First-principles data

1. defect pyrochlore TaNaO3: r2SCAN+rVV10 volume 14.0 Å³/atom; vs lab value: TaNaO3 (Pnma): volume = 12.54 Å³/atom (diffraction)
2. Sr2BC3N3 (Cm, no. 8): DFT-HSE06 calculated least direct gap 1.74 eV, density 2.86 g/cm³
3. FeOCl·2H2O (Cmc21, no. 36): r2SCAN+rVV10 energy of formation -1.16 eV/atom
4. Cr3V3O10 (P-1): r2SCAN+U energy of formation -2.42 eV/atom
5. Ga4ZnCo2Ge (C2/m, no. 12): DFT-r2SCAN energy of formation -0.12 eV/atom
6. MoN (R-3m): DFT-r2SCAN energy of formation -0.46 eV/atom; vs lab value: MoN (phase not stated): formation enthalpy = -17 kcal/mol
7. RbCuThTe3 (Cmcm), gap: HSE06, wavelength: 589, thickness: 500: r2SCAN+rVV10 with independent particles and HSE06's gap, at long wavelengths long-wave refractive index by independent particles 2.68, long-wave birefringence by independent particles 0.272
8. Nd2CuO4 (Cmce): DFT-r2SCAN (remark: 4f moments left out) net moment 0.00 μB/atom
9. scheelite-type MoBaO4 (I41/a, no. 88): DFT-HSE06 calculated band gap 5.73 eV; vs lab value: optical gap = 4.3 eV (scheelite, powder, solid-state synthesis at 900 C, crystallite size 154 nm, UV-Vis absorption)
10. KCuAsO4 (I-4): DFT-HSE06 calculated band gap 3.67 eV
11. NiNp (Fd-3m, no. 227), nonmagnetic calculation: DFT-r2SCAN bulk modulus 213 GPa
12. CsSrI3 (Cmcm): r2SCAN+rVV10 shear modulus 7 GPa, Young's modulus 18 GPa
13. AlIn2ClF4 (P2, no. 3): r2SCAN+rVV10 volume 17.1 Å³/atom
14. ScRu2Sb (Fm-3m): r2SCAN+rVV10 energy of formation -0.67 eV/atom
15. CoY5CaI10 (P1, no. 1): r2SCAN+U+rVV10 energy of formation -1.33 eV/atom
16. Lu2NiMnO6 (P21/c): r2SCAN+U volume 10.5 Å³/atom
17. P5O10Br3 (R3m, no. 160): r2SCAN+D4 density 2.77 g/cm³
18. Tl2SiTeO6 (R3, no. 146): r2SCAN+rVV10 volume 15.8 Å³/atom
19. URh2Ge2 (P4/nmm): DFT-r2SCAN energy of formation -0.71 eV/atom
20. Li3BO3 (P-1): DFT-HSE06 calculated band gap 6.49 eV
21. Al2Ga2Ti5Hf3 (P-3m1, no. 164): DFT-r2SCAN net moment 0.00 μB/atom
22. LiPO3 (C2/c, no. 15): DFT-r2SCAN energy of formation -2.46 eV/atom; vs lab value: LiPO3 (monoclinic, P2/c): formation enthalpy = -1254.8 kJ/mol (298 K)
23. ThCs2Se3 (Cmcm, no. 63): r2SCAN+rVV10 calculated band gap 2.44 eV
24. Ti6Ga2B (P-62m): DFT-r2SCAN density 5.30 g/cm³, energy above competing phases 18 meV/atom, cohesive energy 4.93 eV/atom, states at Fermi level 0.89 per eV per atom